First-principles data

Within GGA-PBEsol, nickel(II) chromate (NiCrO₄) (space group Cmcm) is found to have a crystal density of 4.365 g/cc, a mean NN distance of 1.703 Å, a unit cell dimension a of 5.430 Å, a lattice parameter b of 8.086 Å, a lattice constant c of 6.054 Å and a mean bond length between the Ni site and its 6 nearest neighbours of 1.983 Å. In experiments on it, a = 5.482, b = 8.237, c = 6.147 Å (diffraction, on the paper's own axes).

A 2D slab of VHfS₂Se₂ (ε_biax = +0.5% in plane) was studied in GGA-PBE, where its spin polarization near the Fermi level equals 85.06 %, its largest on-site spin moment equals 1.172 μ_B, its strain energy equals 0.368 meV/atom and its average in-plane stress σ_2D (+ tensile, − compressive) equals 0.376 N/m.

Within GGA-PBE, NaAu2 (space group Fd-3m) is found to have a cell volume per atom of 21 Å3/atom. In experiments on NaAu2 (Fd-3m), the volume is 20.16 Å³/atom (diffraction).

Within GGA-PBE, InPNi2O6 (space group R3) is found to have a net magnetization of 0.0 Bohr magnetons per atom.